First-principles data

Ca3YO4 (space group Pm-3m) was studied in r2SCAN, where its G equals 88 GPa and its Young's modulus equals 216 GPa.

MgAgSb (space group F-43m) was studied in r2SCAN, where its G equals 21 GPa and its Young's modulus equals 57 GPa. In the lab, MgAgSb (I-4c2) shows a Young's modulus of 55 GPa (polycrystal, nanostructure, indentation).

mitrofanovite Pt3Te4 (space group R-3m) was studied in r2SCAN+rVV10, where its G equals 35 GPa and its Young's modulus equals 89 GPa.

Hg6GeTe4S4 (space group F-43m) was studied in r2SCAN+rVV10, where its G equals 13 GPa and its Young's modulus equals 35 GPa.

Within r2SCAN, orthorhombic perovskite RbNbO3 is found to have a G of 41 GPa and a Young's modulus of 108 GPa.

Mg4VO5 (space group R-3m) was studied in r2SCAN+U, where its G equals 130 GPa and its Young's modulus equals 310 GPa.

Within r2SCAN, Be3N2 (space group Ia-3) is found to have a G of 201 GPa and a Young's modulus of 465 GPa.

Ir2Te5 (space group P1) was studied in r2SCAN+rVV10, where its G equals 56 GPa and its Young's modulus equals 137 GPa.

3R-WS2 was studied in r2SCAN+rVV10, where its G equals 42 GPa and its Young's modulus equals 102 GPa. Experiment gives WS2 (P63/mmc) a Young's modulus of 302.4 GPa (monolayer).

Sc3ZnH4 (space group P4/mmm) was studied in r2SCAN, where its G equals 60 GPa and its Young's modulus equals 148 GPa.

Mg2CdGa2Sb2Se3 (space group Imm2) was studied in r2SCAN, where its G equals 22 GPa and its Young's modulus equals 57 GPa.

HgZnSe2 (space group I-42d) was studied in r2SCAN, where its G equals 21 GPa and its Young's modulus equals 56 GPa.

Ti2CoCuSn2 (space group P-4m2) was studied in r2SCAN, where its G equals 70 GPa and its Young's modulus equals 178 GPa.

Ni4Nb2O9 (space group P-3c1) was studied in r2SCAN+U, where its G equals 71 GPa and its Young's modulus equals 188 GPa.

Within r2SCAN, GaNb4N3 (space group P63/mmc) is found to have a G of 117 GPa and a Young's modulus of 304 GPa.

Within r2SCAN+rVV10, TlSe-type TlInS2 is found to have a G of 16 GPa and a Young's modulus of 43 GPa.

LiBa2GaP2H2 (space group P-4m2) was studied in r2SCAN, where its G equals 32 GPa and its Young's modulus equals 79 GPa.

ZnSc26N27 (space group Fm-3m) was studied in r2SCAN, where its G equals 156 GPa and its Young's modulus equals 375 GPa.

Within r2SCAN, TaPd2Pt (space group I4/mmm) is found to have a G of 98 GPa and a Young's modulus of 259 GPa.

ordered Na0.25Li2.75P (space group P3m1) was studied in r2SCAN+rVV10, where its G equals 33 GPa and its Young's modulus equals 77 GPa.

Ti2Co2SnTe (space group P-4m2) was studied in r2SCAN+rVV10, where its G equals 82 GPa and its Young's modulus equals 210 GPa.

Within r2SCAN, CaHfH4 (space group I41/amd) is found to have a G of 57 GPa and a Young's modulus of 142 GPa.

Within r2SCAN, Hf2Ta (space group P-3m1) is found to have a G of 30 GPa and a Young's modulus of 83 GPa.

Ba2HgS3 (space group Pnma) was studied in r2SCAN, where its G equals 24 GPa and its Young's modulus equals 61 GPa.